NaAu<sub>5</sub> [P6/mmm, #191] was studied in SCAN, where its E<sub>f</sub> equals -0.24 eV per atom.

Within PBEsol, ordered GaP<sub>0.25</sub>Sb<sub>0.75</sub> [Pmm2, #25] is found to have an average volume per atom of 26.2 Å^3/atom.

Within PET-OMat-S (machine-learned potential), Al<sub>3</sub>PAs<sub>2</sub> [I-4m2, #119] (+3.6% strain along the [001] axis, no transverse cell relaxation) is found to have a strain energy E<sub>s</sub> of 9.942 meV per atom and a uniaxial stress σ (positive in tension) of 3.874 GPa.

Within rVV10, SiSI2 [C2/m] (+3% uniaxial strain along [010]) is found to have an average volume per atom of 32.5 Å^3/atom.

In experiments on Nd2S2Te (P-3m1), a = 4.611, c = 7.695 Å (diffraction). Nd2S2Te [P-3m1] was studied in PBE, where its lattice parameter along the a axis equals 4.628 Å, its unit-cell edge length c equals 7.725 Å, its density ρ equals 5.564 g/cm3 and its average distance from each atom to its closest neighbor equals 2.898 Å.

Within PBE+U, Mn<sub>5</sub>B<sub>3</sub>O<sub>9</sub>F [Cm, #8] is found to have a largest local magnetic moment (spin contribution) of 4.660 μB.

Within SevenNet-0+D3(BJ) (machine-learned potential), Na<sub>3</sub>Cl<sub>2</sub>F [I4/mmm, #139] is found to have an average volume per atom of 19.1 Å^3/atom.

B2 NiMn [Pm-3m, #221] (biaxially strained by +2% in the (001) plane) was studied in PBE, where its density ρ equals 7.496 g/cm3, its average distance from each atom to its closest neighbor equals 2.539 Å, its distance from manganese to the closest atom in its first coordination shell equals 2.539 Å, its distance from manganese to the furthest atom in its first coordination sphere equals 2.539 Å and its strain component in the direction normal to (001) equals -2.877 %.